Ti5Al2C3 MAX phase: calculated and measured properties

Lattice constant a: calculated: DFT (LDA) 3.023 Å; DFT-PBEsol 3.045 Å; DFT-r2SCAN 3.064 Å; DFT-PBE 3.074 Å | expt.: 3.064 Å (powder, X-ray diffraction)
Lattice constant c: calculated: DFT-PBEsol 48.21 Å; DFT-r2SCAN 48.49 Å; DFT (LDA) 47.73 Å; DFT-PBE 48.57 Å | expt.: 48.23 Å (powder, X-ray diffraction)